Calculated properties

wurtzite aluminum nitride (P63mc), biaxial ε_∥ = -1%, (0001) plane by GGA-PBEsol (remark: doubtful) => hole effective mass (harmonic mean over directions) 0.760 mₑ
hexagonal niobium vanadium nitride (NbVN2) (P-6m2) by GGA-PBEsol => compression modulus 341 GPa
cubic Pt (platinum) (Fm-3m), at p = 3 GPa by DFT-LDA => computed band-gap energy 0.00 eV; vs observed: Pt (Fm-3m) at ambient pressure: band gap = 0 eV (a metal, no gap)
antifluorite sodium selenide, at p = 0.5 GPa by vdW-DF => computed band-gap energy 2.23 eV
NaCl-type scandium phosphide by GGA-PBE => DOS near E_F (about ±0.2 eV) 0.128 states/eV per atom, G_H 63.91 GPa, Young's modulus (Voigt–Reuss–Hill average) 157.6 GPa, second-order elastic constant C11 221.2 GPa, second-order elastic constant C12 36.66 GPa, second-order elastic constant C44 49.79 GPa
GaBP2 (P-4m2) by PET-OMAD-S (machine-learned potential) => mean atomic volume 15.4 Å^3/atom
antifluorite magnesium germanide (Fm-3m), at p = 3 GPa by PET-OMAD-S (machine-learned potential) => longitudinal sound speed in the polycrystalline material 5.763 km/s, transverse sound velocity v_t of the polycrystalline aggregate 3.424 km/s, θ_D from elastic constants 413.8 K; vs observed: Mg2Ge (Fm-3m) at ambient pressure: Debye temperature = 492 K (single crystal, from elastic constants)
trigonal strontium zinc antimonide (SrZn2Sb2) (P-3m1) by GGA-PBE => mean atomic volume 28.0 Å^3/atom; vs observed: volume = 27.06 Å³/atom (diffraction)
zinc-blende InP (F-43m), +2.4% uniaxial strain along [110] by GGA-PBEsol => computed minimum vertical band gap 0.424 eV; vs observed: unstrained InP (cubic (-43m), F-43m): band gap = 1.35 eV
rhombohedral Ga1 In1 N1 Sb1 (R3m) by PBE+D3(BJ) => DOS near E_F (about ±0.2 eV) 0.205 states/eV per atom
cubic Cs2PbCl6 (cesium hexachloroplumbate(IV)) (Fm-3m), biaxial ε_∥ = -2.4%, (001) plane by WC => computed minimum vertical band gap 1.207 eV
tetragonal indium gallium arsenide (InGa2As3) (I-4m2) by GGA-PBE => mean atomic volume 25.7 Å^3/atom
tetragonal Al1 In2 P1 Sb2 (I-4m2) by GGA-PBEsol => D_calc 4.969 g/cm^3, mean nearest-neighbor separation 2.628 angstrom, lattice parameter a 4.369 angstrom, c lattice constant 18.59 angstrom, average distance from the Al site to its 4 nearest neighbors 2.662 angstrom
B2 ScRu (Pm-3m) by GGA-PBEsol => mean atomic volume 15.9 Å^3/atom; vs observed: volume = 16.43 Å³/atom (diffraction)
cubic Hf1 S1 Te1 (F-43m) by PET-OMAD-S (machine-learned potential) => mean atomic volume 26.6 Å^3/atom
zinc-blende SiGe (F-43m) by optB86b-vdW => electron band mass 0.27 mₑ